DFT results

Calculations on Mg1 O6 Sn1 Zn4 (space group P3m1) with MACE-MPA-0 (machine-learned potential) yield a ΔH<sub>f</sub> of -1.66 eV atom⁻¹.
Calculations on ordered MoS<sub>1.75</sub>Se<sub>0.25</sub> (space group Pm) (biaxially strained by -4.5% in the (001) plane) with DFT (PBE) yield a theoretical E<sub>g</sub> (direct) of 0.992 eV.
Calculations on Hf1 Mo2 N6 W3 (space group C2/m) (biaxially strained by -3.6% in the (001) plane, cell otherwise fixed) with SevenNet-0 (machine-learned potential) yield a strain energy of 83.91 meV/atom and an average in-plane stress (tensile positive) of -39.20 GPa.
Calculations on Hf1 La2 Mn1 O6 (space group P4/mmm) (P = 6 GPa) with MACE-MPA-0 (machine-learned potential) yield a volume of 13.1 Å³/atom.
Calculations on Ge1 Mg1 O3 (space group Cm) with MACE-MPA-0 (machine-learned potential) (remark: without LO-TO splitting) yield a maximum zone-center phonon frequency (no LO-TO splitting) of 765 cm⁻¹. Measurements on Ge1 Mg1 O3 (R-3) find a highest zone-centre phonon of 719 cm⁻¹ (powder, 293 K, Raman spectroscopy).
Calculations on 6H-GeC (initialized in form 1 of P63mc) with r2SCAN meta-GGA yield a bulk modulus of 190 GPa.
With DFT-LDA, we obtain for Cl6 Cs2 Sc1 Tl1 (space group Fm-3m) (biaxially strained by +0.8% in the (001) plane) a directionally averaged hole effective mass (harmonic mean) of 0.602 m₀, a strain energy of 0.854 meV/atom and an average in-plane stress (tensile positive) of 0.539 GPa.
With HSE06 hybrid DFT, we obtain for ordered In<sub>0.25</sub>Ga<sub>0.75</sub>Sb (space group R3m) (P = 4 GPa) a theoretical band gap of 0.58 eV. In the lab, In0.25Ga0.75Sb (alloy, F-43m) at ambient pressure shows a band gap of 0.5 eV (polycrystal, 300 K, electrical and optical).
Calculations on TiSiAs2O (space group Cm) with SevenNet-0 (machine-learned potential) (remark: doubtful: it relaxed to a cell whose proportions differ from the given one's by over 8%) yield a ΔH<sub>f</sub> of -0.97 eV atom⁻¹.
Calculations on In2 Li1 Ru1 (space group Fm-3m) (biaxially strained by +1.5% in the (110) plane) with r2SCAN meta-GGA yield a DOS within ~0.2 eV of E<sub>F</sub> of 0.479 states/eV per atom and an average Fermi velocity of 6.669 10⁵ m/s.
Calculations on Fe2Co3Cu3 (space group P4mm) (+1.2% biaxial strain in the (001) plane) with SevenNet-0 (machine-learned potential) yield a strain energy of 1.237 meV/atom and an average in-plane stress (tensile positive) of 1.413 GPa.
Calculations on ordered Hf<sub>0.5</sub>Ti<sub>0.5</sub>O<sub>2</sub> (space group Pnc2) with DFT (PBE) yield a directionally averaged hole effective mass (harmonic mean) of 1.504 m₀.
With MACE-MPA-0 (machine-learned potential), we obtain for La1 Na1 O6 Sn2 (space group P4/mmm) a bulk modulus of 153 GPa.
Calculations on Re1 Se8 Ta1 W2 (space group Pmm2) (+1.6% strain along the [001] axis, no transverse cell relaxation) with DFT (PBE) yield a total magnetic moment per atom of 0.00 Bohr magnetons per atom.
Calculations on Ba1 Ca1 O6 Zr2 (space group P4/mmm) with r2SCAN meta-GGA yield a theoretical E<sub>g</sub> (direct) of 4.087 eV.
Calculations on Ni1 Rh1 (space group R-3m) (in the CoNi lattice) with rVV10 yield a total magnetic moment per atom of 0.00 Bohr magnetons per atom.
Calculations on SnSSe (space group P3m1) (P3m1 order with 10% unlike pairs) with PBE+D3(BJ) yield a volume of 23.9 Å³/atom.
With EAM (force field), we obtain for B33 CuZr (biaxially strained by +3% in the (100) plane) (remark: doubtful: it relaxed to a cell whose proportions differ from the given one's by over 8%) a strain energy of 18.33 meV/atom and an average in-plane stress (tensile positive) of 5.450 GPa.
With r2SCAN meta-GGA, we obtain for Al2 Co1 Ni2 Ti1 (space group Amm2) (-0.8% [010] uniaxial strain) a DOS within ~0.2 eV of E<sub>F</sub> of 0.576 states/eV per atom, a strain energy of 0.524 meV/atom and a uniaxial stress (+ tensile, − compressive) of -1.737 GPa.
Calculations on WTiO4 (space group I-4m2) (+2% biaxial strain in the (001) plane) with PET-MAD-S 1.6 (machine-learned potential) yield a volume of 11.4 Å³/atom.
Calculations on Mg5CdO6 (space group C2/m) (-0.75% biaxial strain in the (001) plane) with DFT (PBEsol) yield a theoretical E<sub>g</sub> (direct) of 2.937 eV.
With GW (G0W0@PBE), we obtain for 2H-CuScO<sub>2</sub> (in the CuInO<sub>2</sub> lattice) a theoretical E<sub>g</sub> (direct) of 3.530 eV. Experiment gives unstrained CuScO2 (3-layer polytype, R-3m) an optical gap of 3.88 eV (powder, UV-vis absorption spectra).
With DFT (PBEsol), we obtain for Nb1 O5 Ta1 (space group Pmc2<sub>1</sub>) (-3% [100] uniaxial strain) a directionally averaged hole effective mass (harmonic mean) of 1.643 m₀, a strain energy of 11.48 meV/atom and a uniaxial stress (+ tensile, − compressive) of -9.203 GPa.
With DFT (PBE), we obtain for ordered ZnS<sub>0.5</sub>Se<sub>0.5</sub> (space group P-4m2) (P = 3 GPa) a volume of 20.9 Å³/atom.
Calculations on S2 V1 (space group R-3m) with rev-vdW-DF2 yield a ρλ perpendicular to the c-axis of 9.862 10⁻¹⁶ Ω m² and a product of resistivity and electron mean free path along the c direction of 35.74 10⁻¹⁶ Ω m².
With PET-OMat-S+D3(BJ) (machine-learned potential), we obtain for Hf1 S1 Se1 (space group R3m) (-1.2% [1-100] uniaxial strain) a strain energy of 0.821 meV/atom and a uniaxial stress (+ tensile, − compressive) of -1.113 GPa.
With DFT (PBE), we obtain for Li1 Sb1 Se2 (space group Pmmn) a volume of 23.7 Å³/atom.
Calculations on GaAlAs2 (space group P3m1) (+1.5% biaxial strain in the (0001) plane, other dimensions held) with DFT (PBEsol) yield a mean nearest-neighbor separation of 2.485 Å and a shortest As–X distance (X in the first shell) of 2.483 Å.
With r2SCAN meta-GGA, we obtain for Ca1 Hf2 O6 Sr1 (space group I-42m) (biaxially strained by -3.6% in the (001) plane, cell otherwise fixed) an effective mass of electrons of 0.96 m₀.
With Vashishta (force field), we obtain for alpha-cristobalite SiO<sub>2</sub> (biaxially strained by +2.4% in the (001) plane) a strain energy of 3.290 meV/atom and an average in-plane stress (tensile positive) of 1.544 GPa.
Calculations on Al2 Ga1 Lu1 O6 (space group R3) with DFT (PBE) (remark: without LO-TO splitting) yield a maximum zone-center phonon frequency (no LO-TO splitting) of 674 cm⁻¹.
With DFT (PBE), we obtain for a sheet of CrS2 a work function φ of 5.91 eV.